Ca4SiN4 (P21/c): theory against experiment

### Volume
| source | value | notes |
|---|---|---|
| r2SCAN | 14.85 Å³/atom | calculated |
| lab | 15.05 Å³/atom | 293 K, diffraction |